First-principles data

formula & symmetry & case & functional & remark & result & measured \\
\hline
Bi$_2$FeO$_6$Sc & R3, #146 & +2% equibiaxial strain in (11-20) & GGA-PBEsol & - & lattice constant c 14.35 Å; density 7.711 g/cm³; mean distance to the nearest neighbour 2.053 Å; shortest distance from Sc to its first shell of neighbours 2.037 Å; longest distance from Sc to its first shell of neighbours 2.225 Å; strain normal to the (11-20) plane -1.650 % & - \\
K4ZnBiAs & R3m & +1% biaxial strain in the (10-10) plane & r²SCAN & - & energy relative to the unstrained cell 0.825 meV/atom; mean in-plane stress, positive in tension 0.321 GPa & - \\
Cu$_3$O$_{12}$Ti$_4$Y & Im-3, #204 & +1.6% strain along the [111] axis, no transverse cell relaxation & GGA-PBEsol & - & density of states within about 0.4 eV of the Fermi level 0.345 states/eV per atom; largest spin moment on one atom 0.001 μB & - \\
HfO$_8$SiZr$_2$ & Pmmm, #47 & under 7.5 GPa pressure & GGA-PBEsol & - & hole mass (harmonic mean over directions) 2.370 m_e & - \\
vacancy-ordered double perovskite dicesium tin hexaiodide & - & - & LDA & - & volume 40.4 Å³/atom & volume 43.67 Å³/atom (293 K, diffraction) \\
CGeSi$_2$ & Cm, #8 & -3.6% equibiaxial strain in (010) & PET-OMat-S (machine-learned potential) & - & volume 14.5 Å³/atom & - \\
NbO$_4$Ti & I-4m2, #119 & - & RPBE & - & density of states within about 0.2 eV of the Fermi level 0.574 states/eV per atom; spin polarisation near the Fermi level 76.49 %; largest spin moment on one atom 0.474 μB & - \\
AgO$_2$Sc & R3m, #160 & - & mBJ & doubtful & hole mass (harmonic mean over directions) 3.485 m_e & - \\
Ag$_2$BaCaSi$_2$ & Pmm2, #25 & - & GGA-PBEsol & - & density 5.058 g/cm³; mean distance to the nearest neighbour 2.752 Å; lattice constant a 4.349 Å; lattice constant b 4.475 Å; lattice constant c 7.581 Å; mean distance from the Ag site to its 3 nearest neighbours 2.519 Å & - \\
Bi$_4$GeS$_8$Sn & - & isolated sheet & r²SCAN & doubtful: the k-points may have missed a band edge, or a crossing of bands & electron affinity 6.25 eV & - \\
BiIn$_2$SbTe$_4$ & C2/m, #12 & - & GGA-PBEsol & - & volume 31.4 Å³/atom & - \\
HfSeTe & - & isolated sheet & r²SCAN & - & electron affinity 4.71 eV & - \\